First-principles data

At the WC level, a (100) slab of Ba₂Ni₅Ge₄ (C2/m) (10.8 Å film) (remark: doubtful) shows a density of states within about 0.2 eV of the Fermi level of 0.515 states/eV per atom.
At the PET-OMAD-S (machine-learned potential) level, a (110) slab of HfTaB₂ (P4/mmm) (4.7 Å film) shows a surface energy of 2.2 J/m2.
According to vdW-DF, nitrogen at the oxygen position (next to 1 Ir and 2 Ti) in TiIrO₄ (Cmmm) (1 in 16) has a density of states within about 0.4 eV of the Fermi level of 0.397 states/eV per atom.
At the LDA level, neutral hydrogen in an interstitial position in Cd₂VAsO₇ (Cm) (33-atom cell) shows a net spin moment of the cell of 0.997 μB.
At the GGA-PBE level, a (010) slab of Ga₂AlP₃ (Imm2) (5.8 Å film) shows an electron affinity of 5.1 eV.
According to GGA-PBE, Fe3N (P6322) has a lattice constant a of 4.655 Å and a lattice constant c of 4.311 Å. When it is measured, a = 2.7 Å (hexagonal, hcp iron subcell).
According to LAK, silicon at the aluminum position in C11b Cr₂Al (I4/mmm) (20% Si) has a density of states within about 0.4 eV of the Fermi level of 0.658 states/eV per atom.
At the GGA-PBEsol level, the (11-20) surface of InGaAsSb (P3m1) (8.6 Å film) shows a mean distance to the nearest neighbour of 2.530 Å, a distance between the film's outermost nuclei of 7.018 Å and a shortest distance between two atoms of 2.404 Å.
At the PBE+D3(BJ) level, an ultrathin sheet of tantalum disulphide (TaS₂) (R3̄m) (2 layers) shows a work function of 5.1 eV. In the lab, TaS2 (P63/mmc) shows a work function of 5.6 eV.
At the GGA-PBEsol level, InAlN2 (R3m) shows a volume of 13 Å³/atom.
According to vdW-DF-cx, a (110) slab of RuNiAl₂ (P4/mmm) (6.3 Å film) has a density of states within about 0.2 eV of the Fermi level of 0.485 states/eV per atom.
At the r²SCAN level, Ti substituting for Sc in B2 ScAl (Pm-3m) (1 in 16) shows a lattice constant a of 3.359 Å, a mean distance from the doped site to its 8 nearest neighbours of 2.851 Å and a change in volume per atom of -1.123 %.